First-principles data

HSE06 predicts that LaLiSTe (R-3m) ((10-10) plane strained biaxially by +1.5%) has an atomic volume of 28.1 Å^3/atom.
PBEsol gives V5Mo2 (R-3m) a Hill shear modulus of 48.88 GPa, a polycrystalline Young's modulus (Hill) of 136.5 GPa, a C11 of 282.1 GPa, a C12 of 188.5 GPa, a C13 of 183.1 GPa and a C33 of 301.8 GPa.
PBEsol predicts that LiScAlBiO6 (R3) has a C33 of 244.1 GPa, a C44 of 71.12 GPa, a highest Gamma-point phonon wavenumber of the calculated cell of 669.2 cm-1, a ΔE_mix vs. R3 LiSc2BiO6 and R3 LiAl2BiO6 of 18.93 meV atom⁻¹, a Poisson's ratio (Voigt–Reuss–Hill average) of 0.275 and a polycrystalline longitudinal sound velocity of 6.298 km s⁻¹.
PBEsol predicts that Nb3W (Fm-3m) (remark: without LO-TO splitting) has a highest phonon wavenumber at q = 0 (without LO–TO splitting) of 237 cm-1.
r2SCAN+rVV10 predicts that MgGeZn2O4 (Pmm2) has a calculated electronic band gap of 1.94 eV.
rev-vdW-DF2 gives Al2NP (R3m) (remark: without LO-TO splitting) a highest phonon wavenumber at q = 0 (without LO–TO splitting) of 634 cm-1.
r²SCAN predicts that NaAgCdSnS4 (I-4) (keeping the NaAgZnSnS4 lattice) has a nearest-neighbor distance averaged over all atoms of 2.444 Å and an average Cd-site bond length (4 nearest neighbors) of 2.499 Å.
vdW-DF3-opt1 predicts that Cs3NaMoWO8 (P3m1) (+1% (0001) biaxial strain, out-of-plane dimension fixed) has a strain energy per atom of 0.450 meV atom⁻¹ and an average in-plane stress (σxx + σyy)/2 (tensile > 0) of 0.689 GPa.
r²SCAN predicts that AlB3P2As2 (P3m1) ((0001) plane strained biaxially by +1%) has a lattice strain perpendicular to the (0001) planes of -0.228 %.
SOGGA gives Pt2AgAu (P2/m) ((001) plane strained biaxially by +2%) a DOS within ~0.2 eV of EF of 0.579 states/eV per atom, a mean Fermi velocity ⟨vF⟩ of 5.355 10⁵ m/s and an average in-plane stress (σxx + σyy)/2 (tensile > 0) of 6.508 GPa.
WC predicts that WTaRh6 (P-6m2) has a DOS within ~0.2 eV of EF of 0.643 states/eV per atom.
Experiment gives MgSiAs2 (I-42d) a band gap of 1.83 eV. LDA gives MgSiAs2 (Cm) (remark: doubtful: the gap is so narrow that the bands may be crossed or inverted) a calculated minimum vertical band gap of 0.079 eV.
r²SCAN predicts that HfNb2Si2C5 (R3m) (remark: without LO-TO splitting) has a highest phonon wavenumber at q = 0 (without LO–TO splitting) of 826 cm-1.
As measured, Te (P3121) at ambient pressure has a band gap of 0.34 eV (298 K). HSE06 predicts that Te (P3121) (at 2 GPa) has a calculated electronic band gap of 0.51 eV.
rSCAN gives TaNb5S6 (P-31m) a DOS within ~0.4 eV of EF of 0.599 states/eV per atom.
r²SCAN gives Sc2RuMg2 (I4/mmm) a ΔEf of -0.36 eV/atom.